Simulation summary

Q: What does DFT (PBE) give for CoFeMn2 in Pmm2 (remark: doubtful)?
A: The longest Mn bond length in the first coordination shell is 2.516 Å.

Q: What does DFT (PBE) give for B2 NiAl in Pm-3m (-2% uniaxial strain along [110])?
A: The volume is 12.0 Å³ per atom.
When unstrained NiAl (Pm-3m) is measured, the volume is 11.96 Å³/atom (diffraction).

Q: What does PET-MAD-S 1.6 (machine-learned potential) give for InVC2 in R3m?
A: The lowest zone-centre optic mode frequency (negative when imaginary) is 122.9 1/cm.

Q: What does DFT (r2SCAN) give for AlHfLuO5 in Amm2 (4 GPa)?
A: The cell parameter a is 10.35 Å, the unit cell dimension b is 3.821 Å, the c-axis lattice parameter is 10.26 Å, the ρ is 7.540 g cm⁻³, the average nearest-neighbor distance ⟨d_NN⟩ is 1.964 Å and the minimum first-shell coordination distance d_min of O is 1.835 Å.

Task: estimate the DFT (PBEsol) result for BInN4Sc2 in P2/m.
Answer: volume 12.7 Å³ per atom

Task: estimate the DFT (LDA) result for SnGeS2 in Cm (remark: without LO-TO splitting).
Answer: highest-frequency Γ mode without LO–TO splitting 239 1/cm

Q: What does DFT (PBE) give for HfNZr in Pmn2_1?
A: The volume is 15.8 Å³ per atom.

Q: What does DFT (r2SCAN) give for cubic perovskite I3KSn in Pm-3m (8 GPa) (remark: doubtful: the k-mesh, or the interpolation on it, may be too coarse)?
A: The lowest zone-centre optic mode frequency (negative when imaginary) is -35.69 1/cm.

Task: estimate the DFT (LDA) result for Al4C2Sn in R3m (8 GPa).
Answer: volume 14.0 Å³ per atom

Task: estimate the PET-OMat-S (machine-learned potential) result for orthorhombic AsZn (uniaxial ε_[010] = +2.4%, ε_⊥ = 0).
Answer: strain energy 4.439 meV/atom and applied uniaxial stress (σ > 0 for tension) 2.827 GPa

Task: estimate the RPBE result for LaGa2 in P6/mmm.
Answer: volume 25.1 Å³ per atom
In experiments on it, the volume is 23.71 Å³/atom (diffraction).

Task: estimate the HSE06@PBE result for hexagonal La2O2S (under biaxial strain of +1.2% in the (10-10) plane).
Answer: computed minimum direct band gap 4.721 eV

Task: estimate the DFT (LDA) result for Pb3S2Te in Cmcm.
Answer: ρ 8.151 g cm⁻³, average nearest-neighbor distance ⟨d_NN⟩ 2.902 Å, cell parameter a 6.067 Å, unit cell dimension b 18.02 Å and c-axis lattice parameter 6.060 Å

Q: What does PBE+D3(BJ) give for an ultrathin sheet of In8SSe5Te2 (uniaxially strained in-plane by +3%, normal to a shortest lattice vector, remaining dimensions unchanged)?
A: The ionization potential (IP) is 5.75 eV.

Task: estimate the DFT (PBEsol) result for ordered AlP0.5Sb0.5 in P3m1 (ε_[11-20] = -1%, uniaxial).
Answer: computed VBM–CBM gap 0.19 eV

Task: estimate the PBE+D3(BJ) result for MoSe4Ti in P-6m2.
Answer: volume 20.3 Å³ per atom